{"compound": "LaTiC", "space_group": "Pmmn, orthorhombic", "system": "constrained to the LaScC lattice", "method": "PBEsol+DMFT", "largest persistent d-electron local moment in the paramagnet [μB]": 0.152, "largest unscreened (instantaneous) d-shell local moment [μB]": 1.541, "ratio of the quasiparticle effective mass to the band mass": 1.082}
{"compound": "cubic perovskite SrFeO3", "space_group": "Pm-3m", "system": "+1.5% uniaxial strain along [001]", "method": "TM", "magnetic moment [Bohr magnetons per atom]": 0.69, "experimental value": "unstrained SrFeO3 (Pm-3m): saturation moment per atom = 0.7 μB (in a saturating field, 4 K, pulsed-field magnetization along [111])"}
{"compound": "GeSi13", "space_group": "R3m, rhombohedral", "method": "r2SCAN meta-GGA", "m_e* [m₀]": 0.26}
{"compound": "Li2InBS4", "space_group": "I-4, tetragonal", "method": "HSE06 hybrid DFT", "heat of formation [eV per atom]": -0.96}